crystal  space group  case  expt.  method  remark  result
W2CoIrNi2Si6  Fmm2  -  -  SG4  -  volume 14.2 Å³/atom
BeHgZn2S4  R3m  -  -  r²SCAN+D3(BJ)+SOC  -  calculated band gap 1.41 eV
monoclinic Ag₂ZnSiO₄  Pc, no. 7  uniaxial [001] strain of +1%  unstrained Ag2ZnSiO4 (Pc): volume = 12.98 Å³/atom (diffraction)  PBEsol  -  volume 12.8 Å³/atom
monoclinic MgCd₂HgTe₄  P2/m, no. 10  -  -  PET-OMat-S (machine-learned potential)  -  formation energy -0.33 eV/atom
rhombohedral Ga₄P₃As  R3̄m, no. 166  -  -  PBEsol  -  lowest optical phonon at the zone centre (negative if imaginary) 51.88 cm⁻¹
ScHfTaO6  P42nm  +4.5% uniaxial strain along [100]  -  GW (G0W0@r²SCAN)  -  calculated smallest direct gap 5.264 eV
tetragonal strontium aluminum niobate  P4/mmm, no. 123  -  -  r2SCAN  -  calculated smallest direct gap 1.478 eV
MgZnSSe  P63mc  at 1 GPa  -  r2SCAN  -  volume 22.4 Å³/atom
chalcopyrite BeGeN₂  -  -  -  PBEsol  -  hole mass (harmonic mean over directions) 0.544 m_e; shear modulus (Hill average) 145.6 GPa; Young's modulus (Hill average) 352.4 GPa; elastic constant C11 319.5 GPa; elastic constant C12 141.1 GPa
orthorhombic Hf₂V₂CN₂  Imm2, no. 44  -  -  SG4  -  density of states within about 0.2 eV of the Fermi level 0.570 states/eV per atom
rhombohedral RbSrCaO₆I  R3, no. 146  at 10 GPa  -  r2SCAN  without LO-TO splitting  highest zone-center phonon 781 cm-1
tetragonal AuGaTe₂  I4̄2d, no. 122  -  -  HSE06  -  calculated smallest direct gap 0.266 eV